Crystal & Symmetry & System & Functional & Formation energy [eV/atom] & experiment \\
\hline
AlTi3N5 & P3m1 & - & r2SCAN & -1.62 & - \\
MnFeGa2 & I4/mmm & - & r2SCAN & -0.17 & - \\
Fe3GaO6 & Pna2_1 & - & r2SCAN & -1.76 & - \\
W3In & Cmcm & - & r2SCAN & 0.04 & - \\
Sm4EuNi3C & P21/m & - & r2SCAN & -0.22 & - \\
NaRh2NbO6 & C2/m & - & r2SCAN & -1.70 & - \\
HfAsTe & Immm & - & r2SCAN & -0.90 & - \\
delafossite copper scandium oxide & R-3m & - & r2SCANh & -2.64 & - \\
Co3PdSb4 & P6_3/mmc & - & r2SCAN & -0.12 & - \\
Cu2ZnO2 & Pna21 & - & r2SCAN & -0.88 & - \\
VSiF7 & P1 & - & r2SCAN+U+rVV10 & -3.27 & - \\
Au2SnMoS6 & P1 & - & r2SCAN+rVV10 & -0.44 & - \\
Al2SiO5 & Pbam & - & r2SCAN & -3.01 & Al2SiO5 (sillimanite, Pnma): formation enthalpy -2586.4 kJ/mol (298 K) \\
CoPd17Si9 & Amm2 & - & r2SCAN & -0.64 & - \\
ZnSnSiO5 & P1 & - & r2SCAN+rVV10 & -2.25 & - \\
Pt2In2Te5 & P3m1 & - & r2SCAN+rVV10 & -0.35 & - \\
Ti17W16B32C17 & P-6m2 & - & r2SCAN & -0.72 & - \\
V9Cr3Ni4 & P-42m & - & PBEsol & -0.11 & - \\
vanadium(V) oxide & Cmcm & - & r2SCAN+rVV10 & -2.44 & V2O5 (Pmmn): formation enthalpy -1550 kJ/mol, or -2.295 eV/atom (298 K, Kubaschewski thermochemical tables) \\
Zn3ScN3 & R-3 & - & r2SCAN & -0.54 & - \\
TcNi2B2 & Pmmn & - & r2SCAN & -0.31 & - \\
Sn2PO4 & P-3 & - & r2SCAN+rVV10 & -1.74 & - \\
Zn2GeSe4 & I-4 & - & HSE06 & -0.62 & - \\
Cs4Ag2VPS8 & P1 & - & HSE06 & -0.98 & - \\
Mg7Mn5V4O16 & P-4m2 & - & r2SCAN+U & -2.46 & - \\
Ba2Bi & I4/mmm & - & r2SCAN+rVV10 & -1.01 & - \\
Mg15Mo4O21 & C2/m & - & r2SCAN+U & -2.74 & - \\
Ca2PdSi & Pmc2_1 & spin-restricted & r2SCAN & -0.67 & - \\
PrCoH & I4_1/amd & spin-restricted & r2SCAN & -0.13 & - \\
Hf2Ta4W7 & R-3m & - & BEEF-vdW & -0.06 & - \\
ZnCr2ZrSe6 & P-3m1 & - & r2SCAN+rVV10 & -0.96 & - \\
K16LiV8Mn7H48 & Fm-3m & - & r2SCAN+rVV10 & -0.24 & - \\